r²SCAN with HSE06 band edges predicts that Sb on Sn's site in CdSnF6 (space group R-3) (in the growth that favours it most) has a formation energy (charge 0, Fermi level at VBM) of 1.06 eV.

r2SCAN predicts that SnIn₁₄Zn (space group P4/mmm, #123) has an E above hull of 61 meV/atom.

r2SCAN gives CaB4O6F2 (space group P-1) (at 300 K) a phononic part of the thermal conductivity for heat flow along the crystallographic a axis of 3.0 W/(m·K), a lattice thermal conductivity along the b axis of 3.3 W/(m·K) and a lattice thermal conductivity κl in the c direction of 1.4 W/(m·K).

r²SCAN+U predicts that FeCoCa₃O₆ (space group R3̄c, #167) has a theoretical band gap of 2.51 eV.

HSE06 predicts that the complex formed by a F atom occupying an O lattice site and a F atom occupying an O lattice site in zircon (ZrSiO₄) (remark: F_O–F_O(0) is lower with its parts further apart; the host may rearrange around F_O–F_O(0); the host may rearrange around F_O(-1)) has a pairing energy for F_O⁻ + F_O⁺ ⇌ (F_O-F_O)⁰ (positive if bound) of 0.76 eV.

G0W0@r²SCAN, plus r²SCAN's shift by spin-orbit coupling predicts that α-copper(I) thiocyanate (with r2SCAN cell and atomic positions) has a theoretical direct band gap of 4.01 eV. In the lab, CuSCN (rhombohedral beta-CuSCN, R3m) shows a smallest direct gap of 3.84 eV (film, UV-vis absorption).

r²SCAN+rVV10 predicts that Ag (001) on HfC (110) has a separation work of 2.26 J/m², a min(W_sep, 2γ_metal) of 2.26 J/m² and a contact angle (CA) of 42 °.

HSE06 + spin-orbit coupling gives holes in CdAl4As4Se (space group R3m) a maximum power factor per unit relaxation time (PF/τ) for Seebeck magnitudes ≥ 100 μV/K at 600 K of 22 ×10¹⁰ W/(m K² s).

r²SCAN+rVV10 gives PtLaSr (space group Pmmn, #59) a highest zero-field quadrupole resonance frequency of the La nuclei of 3.59 MHz, an electric field gradient (EFG) Vzz at platinum nuclei of 11.2 ×10²¹ V/m² and a quadrupole asymmetry parameter for platinum of 0.69.

r²SCAN with HSE06 band edges gives Si on V's site in CaBi6V4O20 (space group P-1) (site 2i at 0.34 0.38 0.25, in the growth that favours it most) (remark: further charges may be stable) a formation energy (charge 0, Fermi level at VBM) of 1.76 eV and a formation energy (charge -1, Fermi level at VBM) of 2.29 eV.

r2SCAN predicts that PdMgNa₂H₆ (space group P4/mmm, #123) has a luminous transmittance T_lum for a 10 nm thin film of 76 %.

r2SCAN gives GaPtEu (space group Pnma, #62) a quadrupole asymmetry parameter for europium of 0.21, an electric field gradient (EFG) Vzz at platinum nuclei of 23.0 ×10²¹ V/m² and a quadrupole asymmetry parameter for platinum of 0.04.

r²SCAN shifted to the HSE06 gap gives V₂ULi₂S₆ (space group C2/m, #12) a direct optical absorption coefficient α at λ = 589 nm of 18 per μm and a photovoltaic efficiency limit of a 0.5 μm film from direct optical transitions of 28.5 %.

r2SCAN predicts that Ir4PtAl5 (space group P4/mmm) has an electric field gradient (EFG) Vzz at platinum nuclei of 2.70 ×10²¹ V/m² and a quadrupole asymmetry parameter for platinum of 0.00.

r²SCAN+rVV10 and r²SCAN gives Mg₅SrSb₄ (space group P3̄m1, #164) an effective mass of the electron polaron of 0.41 m0.

r2SCAN predicts that calcium iridate (CaIrO₃) (space group P6₃22, #182) has a θCW of 101 K.